Calculated properties

Task: estimate the PBE+D3(BJ) result for YPbPI2 (P-6m2).
Answer: volume 41.5 Å³/atom

Task: estimate the GFN1-xTB (tight binding) result for InB5N6 (P-62m, no. 189) (at a pressure of 6 GPa).
Answer: volume 9.1 Å³/atom

Q: What does DFT-PBEsol give for Pd2TeSe3 (P21)?
A: The volume is 20.4 Å³/atom.

Q: What does DFT-PBE give for CoPdB2 (I-4m2, no. 119)?
A: The volume is 9.2 Å³/atom.

Q: What does DFT-PBEsol give for In3GaMg2O8 (R-3m, no. 166)?
A: The volume is 12.2 Å³/atom.

Q: What does vdW-DF-C09 give for SrReO3 (P63mc)?
A: The volume is 13.9 Å³/atom.

Q: What does DFT-PBE give for cubic NbSrO3?
A: The volume is 13.4 Å³/atom.
Experiment gives NbSrO3 (Pnma) a volume of 13.07 Å³/atom (diffraction).

Q: What does rSCAN give for rock salt lanthanum arsenide (Fm-3m, no. 225)?
A: The volume is 29.8 Å³/atom.
In experiments on it, the volume is 28.72 Å³/atom (diffraction).

Task: estimate the DFT-PBEsol result for YScInN3 (I4mm) (-2% biaxial strain in the (100) plane).
Answer: volume 12.4 Å³/atom

Q: What does DFT-r2SCAN give for Al2V3N (P4132, no. 213) ((001) in-plane biaxial strain of +2%)?
A: The volume is 12.3 Å³/atom.

Task: estimate the MACE-MPA-0 (machine-learned potential) result for silver aluminum oxide (P3m1, no. 156).
Answer: volume 12.8 Å³/atom
Measurements on AgAlO2 (P63/mmc) find a volume of 11.09 Å³/atom (diffraction).

Q: What does DFT (LDA) give for GaInP2 (P3m1, no. 156) (P3m1 ordering, 38% unlike pairs)?
A: The volume is 22.1 Å³/atom.

Task: estimate the DFT-r2SCAN result for Sn8AuCo (C222, no. 21).
Answer: volume 23.7 Å³/atom

Q: What does PET-OMat-S (machine-learned potential) give for CuVCl2F (C2/m, no. 12) (at a pressure of 6 GPa)?
A: The volume is 17.0 Å³/atom.

Task: estimate the DFT-PBEsol result for Pb2SSe (P4/mmm) (at 3 GPa).
Answer: volume 25.8 Å³/atom

Task: estimate the DFT-PBE result for CuCo2 (I4/mmm, no. 139).
Answer: volume 11.3 Å³/atom

Task: estimate the rigid-ion Morse (force field) result for cubic perovskite strontium titanium oxide.
Answer: volume 12.1 Å³/atom
In experiments on it, the volume is 11.85 Å³/atom (diffraction).

Task: estimate the rigid-ion Morse (force field) result for Zr2CaBaO6 (Fm-3m, no. 225).
Answer: volume 14.4 Å³/atom

Task: estimate the GFN1-xTB (tight binding) result for Al4GaIn2P7 (Imm2, no. 44).
Answer: volume 22.8 Å³/atom

Task: estimate the DFT-r2SCAN result for Pt3PdGeSi3 (Pm) (+1.6% biaxial strain in the (001) plane).
Answer: volume 15.6 Å³/atom

Task: estimate the DFT-PBEsol result for CsGeBrI2 (Pmm2, no. 25).
Answer: volume 38.4 Å³/atom

Q: What does DFT-r2SCAN give for pyrite-type ruthenium disulphide?
A: The volume is 14.9 Å³/atom.
As measured, it has a volume of 14.72 Å³/atom (diffraction).

Q: What does DFT (LDA) give for Li2GeWO6 (R-3, no. 148) ((10-10) in-plane biaxial strain of +3.6%)?
A: The volume is 9.9 Å³/atom.

Q: What does MACE-MPA-0 (machine-learned potential) give for PdFe2Ru (P4/mmm, no. 123) ((100) in-plane biaxial strain of +1.5%) (remark: not the ground state)?
A: The volume is 13.8 Å³/atom.